- rhombohedral perovskite NbKO3: vdW-DF-C09 average volume per atom 12.8 Å^3/atom; vs observed: NbKO3 (P4mm): volume = 12.98 Å³/atom (diffraction)
- trigonal TiO2 in No. 152, +0.8% uniaxial strain along [1-100]: MACE-MPA-0 (machine-learned potential) average volume per atom 19.8 Å^3/atom; vs observed: unstrained TiO2 (P42/mnm): volume = 10.40 Å³/atom (diffraction)
- rhombohedral AlBN2 in No. 160: PET-OMAD-S (machine-learned potential) average volume per atom 8.2 Å^3/atom
- cubic MoTi in No. 221: DFT (r2SCAN) average volume per atom 15.7 Å^3/atom
- hexagonal WZrC2 in No. 187: PET-OMat-S (machine-learned potential) single-crystal elastic constant C44 114.1 GPa, Poisson's ratio from the Hill-averaged bulk and shear moduli 0.282, isotropic aggregate VP 6.445 km s⁻¹, aggregate shear-wave velocity VS 3.551 km s⁻¹, θD from the mean sound velocity 522.3 K
- monoclinic ZrHfSr2O6 in No. 14, +0.8% biaxial strain in the (001) plane: DFT (r2SCAN) CBM effective mass 0.67 m₀
- Ni2CuI6, 2D slab: PBE+rVV10L work function Φ 5.42 eV
- trigonal ZnCdS2 in No. 156: SevenNet-l3i5 (machine-learned potential) average volume per atom 23.1 Å^3/atom
- orthorhombic SrH4O3 in No. 26, +1.6% biaxial strain in the (100) plane: PBE+D3(BJ) lattice parameter a 3.640 Å, unit cell dimension b 6.229 Å, lattice constant c 6.735 Å, density ρ 3.037 g/cm3, average nearest-neighbour interatomic distance 1.195 Å, d_min(H–first shell) 0.975 Å
- NaCl-type LiH, -1.6% uniaxial strain along [111]: DFT-PBEsol average volume per atom 7.7 Å^3/atom; vs observed: unstrained LiH (Fm-3m): volume = 8.45 Å³/atom (diffraction)
- tetragonal GeWO5 in No. 107: MACE-MPA-0 (machine-learned potential) min. optical phonon freq. at Γ (imag. as negative) -165.3 cm⁻¹
- InGa3Se2S2 in P3m1, +3.6% biaxial strain in the (0001) plane: PBE+D3(BJ) computed energy band gap 0.26 eV
- MnCdCl4, 2D slab: DFT-PBEsol net magnetic moment μ 0.83 μ_B/atom
- rhombohedral Zr2Hf3N5 in No. 166: DFT-PBE heat of formation -1.76 eV per atom
- hexagonal MoSnS4 in No. 187, +1.5% biaxial strain in the (0001) plane: PET-MAD-S 1.6+D3(BJ) (machine-learned potential) min. optical phonon freq. at Γ (imag. as negative) -37.43 cm⁻¹
- tetragonal Li2IBr in No. 123: revPBE CBM effective mass 0.35 m₀
- GeBi2S2Te2, sheet, +3.2% uniaxial strain in its plane, at right angles to a shortest lattice vector: DFT-PBEsol average nearest-neighbour interatomic distance 2.816 Å, geometric thickness (center to center of the outermost atoms) 10.58 Å, d_min(S–first shell) 2.512 Å, distance from sulfur to the furthest atom in its first coordination sphere 2.765 Å, transverse in-plane strain ε_trans -1.126 %
- orthorhombic Ti2TaC3 in No. 71: DFT-PBE heat of formation -0.87 eV per atom
- NaPbI3 in Pm-3m: DFT-PBE average volume per atom 51.4 Å^3/atom
- cubic ThB6 in No. 221, +0.8% biaxial strain in the (001) plane: r2SCAN+SOC near-Fermi-level density of states (DOS, window half-width ≈ 0.2 eV) 0.212 states/eV per atom, E_strain 2.181 meV atom⁻¹, mean in-plane stress σ∥ (positive = tensile) 4.333 GPa
- rhombohedral Ti2Cu2Ag in No. 160: DFT-PBE near-Fermi-level density of states (DOS, window half-width ≈ 0.2 eV) 1.060 states/eV per atom, Drude plasma energy ħω_p averaged over directions 4.402 eV, Drude plasma frequency for light polarized in the basal plane 4.698 eV, c-axis Drude plasma frequency 3.742 eV, bulk resistivity × MFP, directional mean 9.198 10⁻¹⁶ Ω m², ρ0λ within the basal plane 8.065 10⁻¹⁶ Ω m²
- rhombohedral V4TaHf in No. 166, -3% biaxial strain in the (11-20) plane: DFT-PBE average volume per atom 15.5 Å^3/atom
- trigonal Mo2SeTe3 in No. 156, +0.5% biaxial strain in the (0001) plane: rev-vdW-DF2 average volume per atom 24.5 Å^3/atom
- C54 TiSi2 in No. 70, +1% uniaxial strain along [001]: DFT (LDA) near-Fermi-level density of states (DOS, window half-width ≈ 0.2 eV) 0.370 states/eV per atom
- rhombohedral Cu2CoPt in No. 160: optB88-vdW average volume per atom 12.9 Å^3/atom
- monoclinic PtZrS4 in No. 10, +1% uniaxial strain along [010]: PET-OMAD-S+D3(BJ) (machine-learned potential) E_strain 0.852 meV atom⁻¹, uniaxial stress (tension positive) 1.425 GPa
- monoclinic RuZrSr2O6 in No. 12, +3% uniaxial strain along [100], other dimensions held: MACE-MPA-0 (machine-learned potential) E_strain 8.710 meV atom⁻¹, uniaxial stress (tension positive) 6.771 GPa
- α-LiFeO2-type InLiO2, -1.2% biaxial strain in the (001) plane: DFT-PBE average volume per atom 11.4 Å^3/atom
- monoclinic Sn3SSeTe in No. 8: PET-OMAD-S (machine-learned potential) (remark: without LO-TO splitting) highest Γ-point phonon frequency 176 cm⁻¹
- rutile TaO2 in P42/mnm, at 6 GPa: rSCAN average volume per atom 11.5 Å^3/atom; vs observed: TaO2 (I41/a) at ambient pressure: volume = 11.31 Å³/atom (diffraction)
- trigonal Cd4SeTe3 in No. 156, +1% biaxial strain in the (0001) plane: bond-order (force field) E_strain 1.505 meV atom⁻¹, mean in-plane stress σ∥ (positive = tensile) 0.733 GPa
- trigonal ZnMnOTe in No. 156: PBE+U near-Fermi-level density of states (DOS, window half-width ≈ 0.2 eV) 0.085 states/eV per atom, spin polarization P close to the Fermi level 41.21 %, highest spin moment of any atom 4.491 μ_B